As measured, ZrO2 (tetragonal, P42/nmc) has a smallest direct gap of 5.87 eV (film, nanostructure, 5 nm layers in Al2O3 nanolaminate, Al2O3 absorption subtracted, optical transmission and reflection). With HSE06@PBE, we obtain for ZrO2 (zirconia) (P42/nmc) a calculated smallest direct gap of 6.224 eV. Calculations on Al4PtRh2Ru (P4mm) with DFT (r2SCAN) yield a N(E) within ~0.4 eV of E_F of 0.253 states/eV per atom. Calculations on ZnHgSSe (R3m) with MACE-MPA-0 (machine-learned potential) yield a C44 of 16.06 GPa, a Poisson's ratio (Voigt–Reuss–Hill average) of 0.337, a longitudinal acoustic velocity (polycrystalline average) of 3.555 km s⁻¹, an isotropic aggregate V_S of 1.762 km s⁻¹ and a Debye temperature (elastic) of 200.5 K. Measurements on bulk Sb2S3 (orthorhombic stibnite, Pnma) find a band gap of 1.7 eV (single crystal, optical absorption). Calculations on an isolated sheet of Sb2S3 (antimony trisulfide) (C2/m) (thickness of 2 layers) with PBE+D3(BJ) yield a calculated electronic band gap of 1.0 eV. With HSE03, we obtain for Mg2BeS2Se (P3m1) a calculated widest band gap in the vicinity of the Fermi level of 3.440 eV and a calculated gap between the highest occupied and lowest unoccupied levels of 3.440 eV. Calculations on a Ga atom occupying a Cd lattice site in CdCaSSe (Pmm2) (25% Ga doping) with DFT (PBE) yield a cell parameter a of 4.415 Å, a b lattice parameter of 4.463 Å, a unit-cell edge length c of 6.139 Å, a ⟨d_NN⟩ (dopant site, 4-fold coordination) of 2.528 Å and a relative variation of the volume per atom of -0.889 %. Calculations on the PdRuGe2(100) surface (P21) (thickness t = 14.7 Å) with DFT (PBEsol) (remark: doubtful: it includes the strain energy of another functional's geometry) yield a surface energy per unit area of 1.2 J/m². Calculations on a neutral S self-interstitial in Zn3SSeTe (P3m1) (supercell of 36 atoms) with DFT (r2SCAN) yield a largest displacement magnitude among host-lattice atoms of 0.932 Å. With DFT (PBE), we obtain for a Sn atom occupying an As lattice site (8-fold site) in Cu4CsAs3 (P4/mmm) (on 1 of 12 sublattice sites) a N(E) within ~0.4 eV of E_F of 0.458 states/eV per atom. With DFT (r2SCAN), we obtain for Al3N2P (P3m1) a cell parameter a of 3.333 Å and a unit-cell edge length c of 16.50 Å. With DFT (PBEsol), we obtain for Al3ScO6 (R3) a formation energy per atom of -3.2 eV atom⁻¹. Calculations on the B2 iron monoaluminide(110) surface (thickness t = 16.3 Å) with DFT (PBE) yield a N(E) within ~0.2 eV of E_F of 1.036 states/eV per atom, a spin polarization near the Fermi level of -58.13 % and a largest local spin magnetic moment μ_spin of 1.988 Bohr magnetons. With PET-OMat-S+D3(BJ) (machine-learned potential), we obtain for BiMnSbTe4 (R3m) an incompressibility of 38 GPa. With DFT (PBEsol), we obtain for the (110) surface of Sc3InN4 (P4/mmm) (9.0 Å film) a VBM depth below vacuum of 4.0 eV. With SevenNet-0+D3(BJ) (machine-learned potential), we obtain for the neutral Ga vacancy (site 1 of 2) in Ga2BiLaO6 (R3) (30-atom supercell, elemental reference states) an E_form of 6.8 eV. Calculations on a (100)-oriented surface of Sr2MgWO6 (strontium magnesium tungstate) (I4/m) (thickness t = 5.6 Å) with DFT (LDA) yield a VBM depth below vacuum of 4.9 eV.